With HSE, we obtain for ZnSc2O4 spinel a computed smallest valence-to-conduction band separation at the same k-point of 4.89 eV and a D_calc of 4.37 g/cc.
With r²SCAN, we obtain for cubic GaMo4Se4S4 [F-43m, no. 216] a computed smallest valence-to-conduction band separation at the same k-point of 0.52 eV.
With HSE, we obtain for orthorhombic CsTmSiS4 [P2_12_12_1, no. 19] (remark: 4f levels left out) a computed smallest valence-to-conduction band separation at the same k-point of 4.09 eV and a computed SOC-corrected band gap of 4.03 eV.
Calculations on rhombohedral perovskite KNbO3 with HSE yield a computed smallest valence-to-conduction band separation at the same k-point of 4.63 eV and a computed SOC-corrected band gap of 3.65 eV.
With r²SCAN, we obtain for tetragonal Si3As4 [I-42m, no. 121] a computed smallest valence-to-conduction band separation at the same k-point of 0.86 eV.
With r2SCANh, we obtain for orthorhombic BiTaO4 a computed smallest valence-to-conduction band separation at the same k-point of 4.40 eV, a D_calc of 9.12 g/cc and a decomposition energy (negative if stable) of -37 meV per atom. When BiTaO4 (P-1) is measured, the band gap is 2.77 eV (powder, UV-visible diffuse reflectance). When BiTaO4 (phase not stated) is measured, the density is 9.149 g/cm³ (from XRD lattice parameters).
Calculations on monoclinic RhAs2 [P2_1/c, no. 14] with HSE yield a computed smallest valence-to-conduction band separation at the same k-point of 0.76 eV and a computed SOC-corrected band gap of 0.69 eV. When RhAs2 (P21/c) is measured, the optical gap is 1.15 eV (powder, 298 K, diffuse reflectance).
With HSE, we obtain for monoclinic Ba2Cu2HfSe5 [C2/m, no. 12] a computed smallest valence-to-conduction band separation at the same k-point of 1.01 eV and a computed SOC-corrected band gap of 0.68 eV.
Calculations on K2Ag2GeS4 [Fddd] with HSE yield a computed smallest valence-to-conduction band separation at the same k-point of 2.80 eV.
With HSE, we obtain for CdZn3Se4 [P-43m] a computed smallest valence-to-conduction band separation at the same k-point of 2.04 eV, a D_calc of 5.28 g/cc and a decomposition energy (negative if stable) of 13 meV per atom. Experimentally, CdZn3Se4 (alloy, F-43m) has a band gap of 2.46 eV (film, 15 K, photoluminescence).
Calculations on monoclinic LiCd2InS4 [Cm, no. 8] with HSE yield a computed smallest valence-to-conduction band separation at the same k-point of 2.36 eV, a computed SOC-corrected band gap of 2.35 eV, a D_calc of 4.06 g/cc and a decomposition energy (negative if stable) of 22 meV per atom.
Calculations on Na2AgGdBr6 [R-3] with HSE yield a computed smallest valence-to-conduction band separation at the same k-point of 4.55 eV.